- TiMoSeTe3 (C2/m), sheet, 2 layers: rVV10 N(E) within ~0.2 eV of EF 0.748 states/eV per atom
- CaLa₂Pt₂ (P4/mbm), (100) facet, 7.9 Å film: MS-B86bl (remark: doubtful: it includes the strain energy of another functional's geometry) γ_surf 0.7 J/m²
- CrIrAl₂ (Fm3̄m), neutral Al vacancy (V_Al), 32-atom cell: PBEsol N(E) within ~0.4 eV of EF 0.353 states/eV per atom, DOS spin polarization near EF -39.92 %, total spin magnetic moment of the cell 24.11 μ_B, largest single-site spin moment (m_max) 2.846 μ_B
- calcium pyrotantalate (C2/m), (110) facet, 5.4 Å film: r2SCAN E_vac − E_CBM 2.6 eV
- CoPt₂Ni₃ (Cm), (010) facet, 5.3 Å film: HISS (remark: doubtful: it includes the strain energy of another functional's geometry) γ_surf 1.8 J/m²
- MnRuNiAl (F4̄3m), (110) facet, 4.1 Å film: PBEsol γ_surf 2.3 J/m²
- ZrFe₄Si₂ (P4₂/mnm), (001) facet, 5.5 Å film: r2SCAN average nearest-neighbor distance 2.433 Å, height difference between the highest and lowest nuclei in the film 4.039 Å, shortest interatomic distance 2.364 Å
- ordered BaS₀.₂₅Se₀.₇₅ (R3̄m), neutral Ba vacancy (V_Ba) (next to 3 S and 3 Se), 32-atom cell, from the pure elements: PBEsol energy of formation 7.1 eV
- ZrNi₄P₂ (P4₂/mnm): vdW-DF3-opt2 N(E) within ~0.4 eV of EF 0.700 states/eV per atom
- MgMnVP₂O₈F₂ (P1̄), neutral P vacancy (Vac_P), 30-atom cell, from the pure elements: vdW-DF-cx (remark: doubtful: it includes the strain energy of another functional's geometry) energy of formation 5.5 eV
- In8P5As2Sb (Amm2): PBEsol bulk modulus B0 59 GPa
- iron(II,III) sulfide (C2/m): sX-LDA largest single-site spin moment (m_max) 4.253 μ_B [lab value: Fe3S4 (Fd-3m): ordered moment = 3.25 μB (for Fe, on the octahedral site, the larger of the two, at 10 K, by neutron powder diffraction)]